LAK gives ordered In₀.₅Sc₀.₂₅Al₀.₂₅N (Cm) a volume of 14.3 Å³/atom. When LiPb (Pm-3m) is measured, the volume is 21.84 Å³/atom (diffraction). PBEsol gives β-LiPb a volume of 21.5 Å³/atom.